First-principles data

According to PET-OMat-S (machine-learned potential), Pb₃Sn₃S₄Se₂ (#156) (+1% uniaxial strain along [0001]) has a mean atomic volume of 27.1 Å³ per atom. At the MACE-MPA-0+D3(BJ) (machine-learned potential) level, As₄Se₅ (#11) shows a lowest optical-branch frequency at the BZ center (negative for an imaginary mode) of 19.27 cm-1. At the CHGNet 0.3.0 (machine-learned potential) level, NiCu2 (P-3m1) (+2.25% uniaxial strain along [11-20]) shows a mean atomic volume of 11.5 Å³ per atom. At the r²SCAN+rVV10 level, SnSb₂Te₄ (#166) shows a mean atomic volume of 32.6 Å³ per atom. In experiments on it, the volume is 31.94 Å³/atom (diffraction). According to LDA, Cd₂Zn₄S₃Se₃ (#156) (-0.5% biaxial strain in the (10-10) plane) has a calculated minimum direct energy gap of 0.615 eV. According to CAM-B3LYP, AgTlSSe (I212121) has a calculated minimum direct energy gap of 2.439 eV. At the PET-OMat-S (machine-learned potential) level, Nb4VCr (Amm2) shows a formation enthalpy of 0.08 eV per atom. According to MACE-MPA-0 (machine-learned potential), Au₂AgSn (#6) (remark: doubtful) has an incompressibility of 72 GPa. According to HSE, Hg3Zn5S5Se3 (P3m1) (-2.4% biaxial strain in the (0001) plane) has a calculated minimum direct energy gap of 0.553 eV, a strain-induced change in total energy of 9.433 meV per atom and an average in-plane stress (σxx + σyy)/2 (tensile > 0) of -2.783 GPa. According to AM05, Sc₂ZrAuCu₂Al₃ (#38) has a mean atomic volume of 17.0 Å³ per atom. According to optB88-vdW, Ba₂SH₂ (#139) has a mean atomic volume of 23.4 Å³ per atom. According to r²SCAN+D3(BJ), NaLiBaSnO₄ (#82) has a static k value of 9.6. According to GGA-PBEsol, Ni₆Ge₂Si (#189) has an incompressibility of 168 GPa. At the r²SCAN+D3(BJ) level, Pt2RhCu3 (P4/mmm) shows a mean atomic volume of 13.0 Å³ per atom. According to HSE, SrLaO₄ (#8) (+1.5% biaxial strain in the (100) plane) has a density of states N(E) averaged over approximately EF ± 0.2 eV of 0.438 states/eV per atom. At the r²SCAN level, W₂Mo₂Si₇Ge (#107) (remark: without LO-TO splitting) shows a maximum zone-center phonon frequency (no LO-TO splitting) of 438 cm-1. At the r²SCAN level, LaTiPt₂Ge₂ (#164) shows a calculated band gap of 0.00 eV. At the GGA-PBEsol level, kotulskite (palladium monotelluride) (#194) (remark: without LO-TO splitting) shows a maximum zone-center phonon frequency (no LO-TO splitting) of 186 cm-1. At the r²SCAN level, Y₂CuGa (#123) shows a lattice constant a of 3.499 Å, a c of 7.149 Å, a density of 5.903 g/cm3 and a mean NN distance of 3.032 Å. At the r²SCAN level, SrCa5S2Se4 (C2/m) shows a mean atomic volume of 25.9 Å³ per atom. At the BEEF-vdW level, Li2InAlSeS3 (P1) (+1.6% biaxial strain in the (001) plane) shows a strain-induced change in total energy of 1.403 meV per atom and an average in-plane stress (σxx + σyy)/2 (tensile > 0) of 0.644 GPa. According to r²SCAN+rVV10+SOC, Cs₄Au₂SbAs (#38) has an effective mass of electrons of 0.44 m_e. According to r²SCAN+SOC, BaMgHg₂Al₂ (#164) has a mean atomic volume of 24.7 Å³ per atom. According to r²SCAN+D4, Rb₂Cd₂F₄BrCl (#107) has a mean atomic volume of 23.4 Å³ per atom.